First-principles data

Q: What does r2SCAN give for monoclinic LaTaO₄ (+1% axial strain in the [010] direction)?
A: The theoretical VBM–CBM gap is 3.94 eV.

Task: estimate the HSE06 result for ScAlN2 [Pna21] (-0.75% biaxial strain in the (100) plane).
Answer: theoretical VBM–CBM gap 3.68 eV

Q: What does r2SCAN give for LuNaSSe [I4₁md, no. 109] (same cell size and shape as LuAgSSe)?
A: The theoretical VBM–CBM gap is 2.44 eV.

In the lab, unstrained BaZr0.5Ti0.5O3 (alloy, Pm-3m) shows a band gap of 3.3 eV (diffuse reflectance).
Q: What does HSEsol give for ordered BaZr₀.₅Ti₀.₅O₃ [P4mm, no. 99] (-1% isotropic strain within the (110) plane)?
A: The theoretical VBM–CBM gap is 3.92 eV.

Q: What does PBEsol give for PtNiTe2 [R3m] (-1.6% biaxial strain in the (0001) plane)?
A: The theoretical VBM–CBM gap is 0.00 eV.

In experiments on InP0.4As0.6 (alloy, F-43m), the band gap is 0.79 eV (film, 77 K, photoluminescence).
Task: estimate the HSEsol result for ordered InP₀.₄As₀.₆ [R3m, no. 160].
Answer: theoretical VBM–CBM gap 0.65 eV

Q: What does r2SCAN give for W2MoS6 [P3m1] (+3% biaxial strain in the (0001) plane)?
A: The theoretical VBM–CBM gap is 0.32 eV.

Experimentally, Si0.5Ge0.5 (alloy, amorphous) has an optical gap of 1.45 eV (film, hydrogenated a-Si,Ge:H, about 50 at.% Ge, glow discharge, Tauc plot).
Task: estimate the PBEsol result for ordered Si₀.₅Ge₀.₅ [Cm, no. 8] (-1.5% axial strain in the [100] direction).
Answer: theoretical VBM–CBM gap 0.18 eV

When unstrained MoC (NaCl type, Fm-3m) is measured, the band gap is 0 eV (a metal, no gap).
Task: estimate the LDA (VWN) result for gamma'-MoC (same cell size and shape as MoN).
Answer: theoretical VBM–CBM gap 0.00 eV

Task: estimate the HSEsol result for ReMoO₆ [P4/mbm, no. 127].
Answer: theoretical VBM–CBM gap 0.00 eV

Q: What does PBEsol give for BaAl₂SnO₆ [P4/mmm, no. 123] (at 16 GPa)?
A: The theoretical VBM–CBM gap is 0.00 eV.

Task: estimate the PBE result for Ni₃Cu₃Sn₂ [Pm, no. 6] (-3% axial strain in the [001] direction).
Answer: theoretical VBM–CBM gap 0.00 eV

Task: estimate the r2SCAN result for TiTaGe2 [Pmm2] (+1.2% biaxial strain in the (001) plane).
Answer: theoretical VBM–CBM gap 0.00 eV

Q: What does PBE+D3(BJ) give for BiSbS₃ [R3m, no. 160]?
A: The theoretical VBM–CBM gap is 0.37 eV.

In experiments on In0.5Al0.5N (alloy, wurtzite, P63mc), the optical gap is 2.56 eV (film, sputtered on sapphire, degenerate n-type 10^20-10^21 cm-3, Burstein-Moss shifted).
Q: What does B3LYP give for ordered In₀.₅Al₀.₅N [P3m1, no. 156]?
A: The theoretical VBM–CBM gap is 2.56 eV.

When Tl2S (R-3) is measured, the band gap is 1.2 eV.
Q: What does PBEsol give for Tl₂S [P6₃/mmc, no. 194]?
A: The theoretical VBM–CBM gap is 0.00 eV.